{"compound": "monoclinic SnZr2SSe5", "space_group": "Cm", "method": "SCAN+rVV10", "volume [A^3/atom]": 25.9}
{"compound": "orthorhombic InSb3Se2Te4", "space_group": "Imm2", "method": "DFT-PBEsol", "volume [A^3/atom]": 28.4}
{"compound": "rhombohedral InCaSeS", "space_group": "R3m", "method": "SevenNet-0 (machine-learned potential)", "volume [A^3/atom]": 25.5}
{"compound": "monoclinic C13H11Br2N2Sb", "space_group": "Cm", "system": "(001)-plane biaxial strain: +1%", "expt.": "unstrained C13H11Br2N2Sb (Cm): volume 12.23 Å³/atom (120 K, diffraction)", "method": "hybrid DFT (HSE06)", "volume [A^3/atom]": 15.1}
{"compound": "orthorhombic Mg2PSb3", "space_group": "Cmc21", "method": "DFT-PBEsol", "volume [A^3/atom]": 30.6}
{"compound": "orthorhombic CBr2Se4", "space_group": "Pna21", "system": "uniaxial strain ∥ [010]: -0.75%", "expt.": "unstrained CBr2Se4 (Pna21): volume 26.82 Å³/atom (diffraction)", "method": "r2SCAN+D3(BJ)", "remark": "doubtful: it relaxed to a cell whose proportions differ from the given one's by over 8%", "volume [A^3/atom]": 26.8}
{"compound": "orthorhombic RuYbS3", "space_group": "Pnma", "method": "SevenNet-0 (machine-learned potential)", "remark": "doubtful: it relaxed to a cell whose proportions differ from the given one's by over 8%", "volume [A^3/atom]": 17.3}
{"compound": "trigonal CuCo", "space_group": "P-3m1", "system": "P = 10 GPa", "method": "EAM (force field)", "volume [A^3/atom]": 10.8}
{"compound": "monoclinic LiS8", "space_group": "Cm", "system": "P = 1.5 GPa", "method": "DFT (r2SCAN)", "volume [A^3/atom]": 20.8}
{"compound": "Mn12Ge5", "space_group": "R32", "method": "PET-OMat-S (machine-learned potential)", "volume [A^3/atom]": 12.6}
{"compound": "monoclinic V2Sc2O7", "space_group": "C2/m", "system": "ferromagnetic (110) planes stacked antiferromagnetically", "method": "SOGGA", "volume [A^3/atom]": 12.4}
{"compound": "tetragonal FeMn3Pt4", "space_group": "I4/mmm", "method": "DFT-PBEsol", "remark": "not the ground state", "volume [A^3/atom]": 14.0}
{"compound": "monoclinic ZrHf2O", "space_group": "Cc", "system": "(001)-plane biaxial strain: +1%", "method": "DFT-PBEsol", "volume [A^3/atom]": 17.2}
{"compound": "trigonal Ni4Co5Rh", "space_group": "P3m1", "system": "(0001)-plane biaxial strain: -1.5%", "method": "DFT-PBEsol", "volume [A^3/atom]": 10.6}
{"compound": "rhombohedral Al2In3P5", "space_group": "R3m", "system": "(11-20)-plane biaxial strain: -1%", "method": "DFT-PBEsol", "volume [A^3/atom]": 23.1}
{"compound": "MnFeNi6", "space_group": "P4/mmm", "method": "DFT-PBEsol", "volume [A^3/atom]": 10.7}
{"compound": "monoclinic AlCu2Ag", "space_group": "Pm", "system": "uniaxial strain ∥ [010]: +2.4%", "method": "DFT-PBEsol", "volume [A^3/atom]": 13.7}
{"compound": "trigonal Mo3S2Te4", "space_group": "P3m1", "system": "P = 4.5 GPa", "method": "optPBE-vdW", "volume [A^3/atom]": 22.2}
{"compound": "paratellurite (tellurium dioxide)", "system": "uniaxial strain ∥ [001]: +2%", "expt.": "unstrained TeO2 (P41212): volume 14.70 Å³/atom (diffraction)", "method": "DFT (LDA)", "volume [A^3/atom]": 13.9}
{"compound": "SrAgAs", "space_group": "Immm", "expt.": "SrAgAs (P63/mmc): volume 24.55 Å³/atom (diffraction)", "method": "hybrid DFT (HSE06)", "volume [A^3/atom]": 25.5}
{"compound": "hexagonal diamond (carbon)", "expt.": "volume 5.66 Å³/atom (diffraction)", "method": "GFN1-xTB (tight binding)", "volume [A^3/atom]": 5.6}
{"compound": "diamond cubic silicon", "space_group": "Fd-3m", "expt.": "volume 20.02 Å³/atom (300 K, diffraction)", "method": "GFN1-xTB (tight binding)", "volume [A^3/atom]": 22.0}
{"compound": "trigonal Si5C3Ge2", "space_group": "P3m1", "method": "PET-MAD-S 1.6 (machine-learned potential)", "volume [A^3/atom]": 13.9}
{"compound": "monoclinic Pt4SiGe3", "space_group": "Pm", "system": "(100)-plane biaxial strain: -2%", "method": "MACE-MPA-0 (machine-learned potential)", "volume [A^3/atom]": 16.1}